formula & space group & system & functional & remark & result & observed \\
\hline
MgCuO2 & P-6m2, No. 187 & +2% biaxial strain in the (0001) plane, other dimensions held & r2SCAN & doubtful: the k-mesh, or the interpolation on it, may be too coarse & ΔE vs. the undeformed cell 7.573 meV per atom & - \\
zinc-blende tungsten carbide & - & - & LDA & - & average volume per atom 12 A^3/atom & WC (P-6m2): volume = 10.38 Å³/atom (diffraction) \\